Calculated properties

- ZrAl₂BaO₆ [P2₁/m]: HSE03 calculated minimum vertical band gap 3.923 eV
- beta-Ge3N4 [P63/m], +0.5% biaxial strain in the (0001) plane: PBEsol electron effective mass m* 0.24 m₀
- TiAl₂BaO₆ [P4/mmm], on the lattice of BaAl2HfO6: PBEsol hole effective mass mh* harmonically averaged over directions 1.735 m₀
- ZnPdMg₂ [P4/mmm], -3% uniaxial strain along [110], other dimensions held: PBE (remark: doubtful) mean magnitude of the group velocity on the Fermi surface 9.831 10⁵ m/s, E(ε) − E(0) 7.499 meV per atom
- PbBa₂P₂ [P-4m2]: LDA average volume per atom 31.4 Å^3/atom
- Bi₄PO₄Cl [C2/m]: HSE06 calculated bandgap energy 0.90 eV
- CuNaSe [P4/nmm], +1.6% biaxial strain in the (110) plane: PBE average volume per atom 19.7 Å^3/atom; vs expt.: unstrained CuNaSe (P4/nmm): volume = 19.11 Å³/atom (diffraction)
- ordered Sc₀.₆In₀.₂Ga₀.₂N [I4mm], +1% uniaxial strain along [001], other dimensions held: PBEsol calculated minimum vertical band gap 0.433 eV
- zinc-blende ZnTe, -1% biaxial strain in the (110) plane: PBE (remark: doubtful) static dielectric constant 11.9; vs expt.: unstrained ZnTe (zincblende, F-43m): static permittivity = 10.4
- TaTi₃Si₈ [Cm], +3.6% uniaxial strain along [010]: PBEsol average volume per atom 14.3 Å^3/atom
- Mg₃SeTe₂ [P3m1]: HSE06 calculated bandgap energy 2.87 eV
- AuLi₂Sb [F-43m], +2.4% uniaxial strain along [111]: MACE-MPA-0 (machine-learned potential) E(ε) − E(0) 2.807 meV per atom, longitudinal stress in uniaxial tension (+) or compression (−) 1.986 GPa
- Ge₂Si [C2/m], +1% biaxial strain in the (001) plane: GFN1-xTB (tight binding) average volume per atom 23.8 Å^3/atom
- palmierite-type strontium orthovanadate: PBEsol (remark: doubtful) hole effective mass mh* harmonically averaged over directions 2.016 m₀
- YScO3 [P3m1]: PBEsol average volume per atom 12.1 Å^3/atom
- Hg₃S₂Se [C2], +2% biaxial strain in the (001) plane: PET-OMAD-S+D3(BJ) (machine-learned potential) average volume per atom 22.7 Å^3/atom